Hf2ZrAu4Sn4 (I-42m, No. 121) by r²SCAN shifted to the HSE06 gap -> ordinary refractive index at 589 nm 5.39, c-axis refractive index at 589 nm 5.77
RbTeF5 (Pnma, No. 62) by DFT-r2SCAN -> average volume per atom 17.8 Å³/atom; vs observed: volume 18.03 Å³/atom (diffraction)
ScZr2TaC4 (P2/m) by DFT-r2SCAN -> ε2^inter(0.5 eV) 31, ε2^inter(0.75 eV) 28, ε2^inter(1 eV) 24, ε2^inter(1.25 eV) 21, ε2^inter(1.5 eV) 18, ε2^inter(2 eV) 15
Nb2VIr (P42/mmc) by DFT-r2SCAN -> average volume per atom 16.0 Å³/atom